According to mBEEF, gadolinium trihydride (GdH3) [P63/mmc] (+1% biaxial strain parallel to (0001)) has a volume of 10.3 Å³/atom. As measured, unstrained GdH3 (P-3c1) has a volume of 10.13 Å³/atom (diffraction).
According to vdW-DF2, CaOsFeP2 [I-4m2] (remark: doubtful: it relaxed to a cell whose proportions differ from the given one's by over 8%) has an energy of formation of -0.61 eV/atom.
At the mBEEF level, Sc2CrCu9 [P4/mmm] shows a net moment of 0.38 μB/atom.
At the r2SCAN+SOC level, Li2MgY3S6 [C2/m] (+1.5% shear strain between [001] and [010]) shows a theoretical band gap of 0.00 eV.
According to r²SCAN, VMoPd10 [C2/m] has a mean distance from the Mo site to its 12 nearest neighbours of 2.733 Å.
At the SCAN level, Na2CuCl3 [I4/mmm] shows an energy of formation of -1.51 eV/atom.
According to MS2, A15 Cr3Ir (under an applied pressure of 15 GPa) has a theoretical band gap of 0.00 eV. When Cr3Ir (Pm-3n) at ambient pressure is measured, the band gap is 0 eV (a metal, no gap).
At the r2SCAN+D3(BJ) level, Nb3VS8 [P-6m2] shows a density of 4.285 g/cm³, a mean distance to the nearest neighbour of 2.449 Å, a lattice constant a of 3.306 Å, a lattice constant c of 24.00 Å and a mean distance from the S site to its 3 nearest neighbours of 2.450 Å.
According to rMGGAC, Au2InBi [P4/mmm] (-0.75% strain applied along the [100] axis) (remark: doubtful: the run may have ended in a false, metastable or unconverged electronic or spin state) has a density of states within about 0.2 eV of the Fermi level of 0.412 states/eV per atom and a mean Fermi velocity of 10.18 10⁵ m/s.
According to LAK, Zr2PdNi3In2 [P-4m2] (remark: doubtful: it includes the strain energy of another functional's geometry) has an energy of formation of -0.38 eV/atom.
According to HSE, ordered Hf0.5Zr0.5S0.25Se1.75 [P3m1] has a theoretical smallest direct gap of 1.848 eV.
At the r²SCAN level, ordered Nb2W2.5Mo0.5 [P4/mmm] (-2.4% strain applied along the [100] axis) shows a volume of 16.4 Å³/atom.
At the LDA level, germane (GeH4) [C2/c] (remark: doubtful: it includes the strain energy of another functional's geometry) shows an energy relative to the P212121 structure of 120.1 meV/atom.
According to HSE12s, ordered Ta0.5Nb0.5Sn2 [I422] (+1.5% biaxial strain parallel to (110)) has a theoretical band gap of 0.00 eV.
According to r²SCAN, Co3Ni [P-6m2] (under an applied pressure of 8 GPa) has a density of states within about 0.2 eV of the Fermi level of 0.728 states/eV per atom, a mean Fermi velocity of 3.824 10⁵ m/s, a spin polarisation near the Fermi level of -66.21 % and a largest spin moment on one atom of 1.810 μB.
At the Stillinger-Weber (force field) level, silicon (Si) [C2/m] (+2.4% biaxial strain parallel to (010)) shows a lowest optical phonon at the zone centre (negative if imaginary) of 120.0 cm⁻¹.
At the r2SCAN+SOC level, ordered K0.5Rb2.5CuBr2 [C2/m] (remark: doubtful) shows a mean electron mass of 0.76 m_e.
According to HSE, InScN2 [P-6m2] has a density of 5.561 g/cm³ and a mean distance to the nearest neighbour of 2.154 Å.
According to r2SCAN+D3(BJ), ZrPtS4 [P2/m] (+1% biaxial strain in the (100) plane) has a lattice constant a of 5.725 Å, a lattice constant b of 3.651 Å, a lattice constant c of 5.977 Å, a density of 5.514 g/cm³, a mean distance to the nearest neighbour of 2.451 Å and a shortest distance from Zr to its first shell of neighbours of 2.561 Å.
According to MEAM (force field), CrFe5Ni [R3m] has a shear modulus (Hill average) of 47.42 GPa, a Young's modulus (Hill average) of 130.7 GPa, an elastic constant C11 of 272.7 GPa, an elastic constant C12 of 146.9 GPa, an elastic constant C13 of 125.7 GPa and an elastic constant C33 of 273.9 GPa.
According to r²SCAN, Ta2Mo4C3 [C2/m] (-0.8% biaxial strain parallel to (001)) has a volume of 12.8 Å³/atom.
According to HSE, SrLi2Ag [Cmcm] has a lowest optical phonon at the zone centre (negative if imaginary) of 44.02 cm⁻¹.
According to PET-MAD-S 1.6 (machine-learned potential), ordered Ge0.2Si0.8 [I41/amd] has a volume of 20.6 Å³/atom.
According to r²SCAN, Pd5SnPb [P4/mmm] (+1% strain applied along the [001] axis) has a volume of 18.0 Å³/atom.
At the HISS level, Fe5CoRh2 [I4/mmm] (-2.25% biaxial strain in the (001) plane, other dimensions held) shows a theoretical band gap of 0.00 eV.
At the MACE-MPA-0 (machine-learned potential) level, MgHfO3 [P4mm] (remark: doubtful: it relaxed to a cell whose proportions differ from the given one's by over 8%) shows a volume of 14.8 Å³/atom.
At the GGA-PBEsol level, La2ScAlO6 [R-3] shows a median energy of the optical transitions of 8.275 eV.
At the r²SCAN level, ZnBi2O6 [C2] (remark: doubtful: the average over energy may be far from the value at the Fermi level itself, and can even change the other way) shows a density of states within about 0.2 eV of the Fermi level of 0.150 states/eV per atom.
At the HSE level, WTi3O8 [Immm] (+2.4% biaxial strain in the (001) plane) shows a largest spin moment on one atom of 1.164 μB.
According to GGA-PBEsol, Ba2AlO3Br [P4/nmm] has a static permittivity of 13.3.
At the MACE-MPA-0 (machine-learned potential) level, InBPSb [P3m1] (-3.6% strain applied along the [1-100] axis) shows an energy relative to the unstrained cell of 7.488 meV/atom and a uniaxial stress, positive in tension of -3.008 GPa.
At the GFN1-xTB (tight binding) level, zirconium trisulfide (ZrS3) [P21/m] (-2.25% strain applied along the [001] axis) (remark: doubtful: it relaxed to a cell whose proportions differ from the given one's by over 8%) shows a mean electron mass of 0.98 m_e.